First-principles data

compound & symmetry & theory & remark & volume [Å3/atom] & expt. \\
\hline
Heusler Ru₂HfSn & Fm-3m & rVV10 & - & 17.1 & - \\
α-Sr₃(PO₄)₂ & R-3m & RPBE & - & 13.9 & volume 12.76 Å³/atom (diffraction) \\
D022 TiAl₃ & - & OFR2 & - & 15.5 & - \\
CdCr₂Se₄ spinel & - & r2SCAN+D3 & D3 may have made this false & 22.1 & volume 22.07 Å³/atom (diffraction) \\
cuprostibite (Cu₂Sb) & - & GGA-PBEsol & - & 15.8 & volume 16.28 Å³/atom (diffraction) \\
KV₄O₁₀ & Cmcm & PBE0 & - & 13.4 & volume 13.26 Å³/atom (diffraction) \\
RhGa3 & P42/mnm & AM05 & - & 17.0 & RhGa3 (Cmc21): volume 15.56 Å³/atom (diffraction) \\
CdI2-type MgI₂ & - & OFR2 & - & 34.1 & volume 34.18 Å³/atom (150 K, diffraction) \\
chalcopyrite CuInS2 & I-42d & revTPSS & - & 21.3 & volume 21.20 Å³/atom (diffraction) \\
yttrium aluminum garnet (Y₃Al₅O₁₂) & - & GGA-PBE & - & 11.1 & volume 10.82 Å³/atom (296 K, diffraction) \\
NdIr₂ & Fd-3m & revPBE+D3 & - & 18.2 & volume 18.33 Å³/atom (diffraction) \\
KBaB₅O₉ & P2₁/c & vdW-DF-cx & - & 12.3 & volume 12.29 Å³/atom (296 K, diffraction) \\
EuAuSb & P63/mmc & LAK & - & 28.5 & volume 26.70 Å³/atom (diffraction) \\
joegoldsteinite (MnCr₂S₄) & - & r2SCAN+D3 & D3 may have made this false & 18.1 & volume 18.45 Å³/atom (diffraction) \\
Bi₂Hg₃S₂Cl₈ & C2/m & HSE & - & 28.0 & volume 26.40 Å³/atom (293 K, diffraction) \\
Pd₂ZrGa & Fm-3m & r2SCAN-L & - & 16.7 & - \\